In the lab, bulk Y2O3 (cubic, Ia-3) shows a band gap of 5.6 eV. Within optB86b-vdW, the (10-11) surface of A-type Y2O3 (space group P-3m1) (22.1 Å film) is found to have a calculated direct band gap of 0.297 eV.
In the lab, PbI2 (R-3m) shows a band gap of 2.98 eV (film, 1 layer, scanning tunnelling spectroscopy). Within HSE12, an isolated sheet of lead iodide (space group P3m1, No. 156) (4-layer slab) is found to have a calculated direct band gap of 3.257 eV.
MgHg₄Se₅ (space group I4̄m2, No. 119) was studied in DFT-HSE06, where its calculated direct band gap equals 0.422 eV.
potassium hexafluorogermanate(110) (space group Fm3̄m, No. 225) (thickness t = 11.6 Å) was studied in HISS, where its calculated direct band gap equals 9.716 eV.
The (11-20) surface of Ga3Al2N2As3 (space group R3m) (3.7 Å film) was studied in DFT-PBEsol, where its calculated direct band gap equals 2.185 eV.
Within DFT (LDA), the (100) surface of RbBaBr3 (space group Pmmn) (4.9 Å film) is found to have a calculated direct band gap of 3.940 eV.
Within DFT-r2SCAN, the (010) surface of TiSi2C3 (space group Imm2) (9.6 Å film) is found to have a calculated direct band gap of 0.522 eV.
Within HISS, Sr₂Sb₂Te(101) (space group I4/mmm, No. 139) (thickness t = 4.2 Å) is found to have a calculated direct band gap of 1.123 eV.